LuNiC2 (Amm2, orthorhombic) | PBE+D3 | cell parameter a 3.420 Å | length of lattice vector b 4.467 Å | unit-cell edge length c 5.919 Å [measured: a = 3.451, b = 4.479, c = 5.986 Å (single crystal, 298 K, single-crystal XRD, on the paper's own axes)]
HgSb4S8 (C2/c) | HSE06 | cell parameter a 22.173 Å | length of lattice vector b 4.130 Å | unit-cell edge length c 30.434 Å | lattice angle β 103.51 °
Li2SO4·H2O (P21, monoclinic) | RPBE | cell parameter a 5.684 Å | length of lattice vector b 5.044 Å | unit-cell edge length c 8.454 Å | lattice angle β 107.49 ° [measured: a = 5.455, b = 4.869, c = 8.176 Å (diffraction, on the paper's own axes)]
RbBiGeS4 (P21/c, monoclinic) | r²SCANh | cell parameter a 6.655 Å | length of lattice vector b 6.933 Å | unit-cell edge length c 18.073 Å | lattice angle β 108.24 °
B3 aluminum phosphide | r2SCAN | cell parameter a 5.475 Å [measured: a = 5.46 Å (cubic)]
CdI2-type iron(II) iodide | PBE0 | cell parameter a 4.082 Å | unit-cell edge length c 7.555 Å [measured: a = 4.04, c = 6.74 Å (CdI2 type)]
cobalt triantimonide skutterudite | LDA | cell parameter a 8.916 Å [measured: a = 9.036 Å (skutterudite)]
Fe2Mo3O8 (P63mc) | HSE06+D3 (remark: D3 may have made this false) | cell parameter a 5.714 Å | unit-cell edge length c 10.097 Å [measured: a = 5.78, c = 10.061 Å (hexagonal polar, 275 K, neutron powder diffraction)]